Crystal, Symmetry, System, Functional, Mean atomic volume [A^3/atom], experiment
ordered ZnS0.5Te0.5, P3m1, pressure: 1 GPa, PBEsol, 23.1, -
omega-Zr, P6/mmm, -, r²SCAN, 23.1, Zr (Im-3m): volume 23.72 Å³/atom (diffraction)
HfNbSi, P3m1, -, r²SCAN, 19.1, -
rock-salt TaC, Fm-3m, -, LDA, 10.8, volume 11.04 Å³/atom (diffraction)
ordered Hf0.5Zr0.5N, P4/nmm, -, PBEsol, 11.6, -
Al, Fm-3m, -, PBEsol, 16.2, volume 16.60 Å³/atom (diffraction)
zinc-blende BAs, -, +0.8% axial strain in the [001] direction, r²SCAN, 13.8, unstrained BAs (F-43m): volume 13.63 Å³/atom (diffraction)
Ge5Si, P3m1, +2.25% (11-20) biaxial strain, GFN1-xTB (tight binding), 24.7, -
AlB2-type TaB2, P6/mmm, -1% (11-20) biaxial strain, PBE, 9.0, unstrained TaB2 (P6/mmm): volume 8.90 Å³/atom (diffraction)
dolomite CaMgC2O6, -, pressure: 3 GPa, PBE, 10.8, CaMgC2O6 (R-3) at ambient pressure: volume 10.69 Å³/atom (diffraction)
NaIn, Fd-3m, -, PBEsol, 24.4, volume 24.63 Å³/atom (diffraction)
TiTaW2, P4/mmm, -, r²SCAN, 16.4, -
CdInGaTe4, I-4, -, PET-OMAD-S (machine-learned potential), 32.6, -
smithsonite (ZnCO3), R-3c, pressure: 2.5 GPa, PBEsol, 9.2, ZnCO3 (R-3c) at ambient pressure: volume 9.39 Å³/atom (diffraction)
alpha-GeTe, R3m, -0.75% biaxial strain in the (0001) plane, r²SCAN, 27.7, unstrained GeTe (Fm-3m): volume 27.27 Å³/atom (diffraction)
CdHgSe2, P3m1, -, PBE+D3(BJ), 29.4, -
fluorite CaF2, -, +1.5% axial strain in the [001] direction, PBE+D3, 13.9, "unstrained CaF2 (Fm-3m): volume 13.50 Å³/atom (100 K, diffraction)"
MAX-phase Ti2CGe, -, pressure: 12 GPa, r²SCAN, 12.5, -
ordered Si0.5Ge0.5, Imm2, -, r2SCAN+rVV10, 22.4, -
KMgH3, Pm-3m, -2.25% uniaxial strain along [111], PBEsol, 12.3, unstrained KMgH3 (Pm-3m): volume 13.04 Å³/atom (diffraction)
GaB2N2P, I-4m2, +1.2% (001) biaxial strain, MACE-MPA-0 (machine-learned potential), 9.7, -
Ti2CN, R3m, -, r²SCAN, 12.5, -
zinc-blende GaAs, F-43m, +2.4% biaxial strain in the (001) plane, Tersoff (force field), 23.2, unstrained GaAs (F-43m): volume 22.59 Å³/atom (diffraction)
α-GaN, -, pressure: 4 GPa, PBEsol, 11.1, GaN (P63mc) at ambient pressure: volume 11.52 Å³/atom (diffraction)